Calculated properties

| compound | space group | method | ΔH$_f$ [eV atom⁻¹] | lab value |
|---|---|---|---|---|
| rhombohedral Bi$_2$TeSe$_2$ | No. 160 | r2SCAN+rVV10 | -0.39 | Bi2TeSe2 (R-3m): formation enthalpy = -128 kJ/mol |
| tetragonal Mn$_2$Ir | No. 139 | r2SCAN | -0.39 | - |
| hexagonal La$_5$Sb$_3$ | No. 193 | r2SCAN | -1.18 | formation enthalpy = -853.7 kJ/mol (300 K, direct-reaction isoperibol calorimetry) |
| tetragonal Nb$_4$NiGa | No. 124 | r2SCAN | -0.24 | - |